| Crystal | Space group | experiment | Method | Result |
|---|---|---|---|---|
| ruthenium silicide Ru$_{8}$Si | I4/mmm | - | MACE-MPA-0 (machine-learned potential) | G$_{H}$ 130.8 GPa; VRH Young's modulus 337.6 GPa; elastic stiffness constant C$_{11}$ 424.9 GPa; elastic stiffness constant C$_{12}$ 175.4 GPa; elastic stiffness constant C$_{13}$ 196.0 GPa; elastic stiffness constant C$_{33}$ 442.4 GPa |
| Al$_{2}$Cu intermetallic | I4$_{1}$/amd | Al2Cu (I4/mcm): volume = 14.96 Å³/atom (diffraction) | DFT-PBEsol | volume 15 Å3/atom |
| chromium zinc oxide Cr$_{3}$Zn$_{3}$O$_{8}$ | R$\bar{3}$m | - | DFT-r2SCAN | volume 10 Å3/atom |
| sulfur | C2/c | - | TASK | calculated E$_{g}$ (direct) 2.991 eV |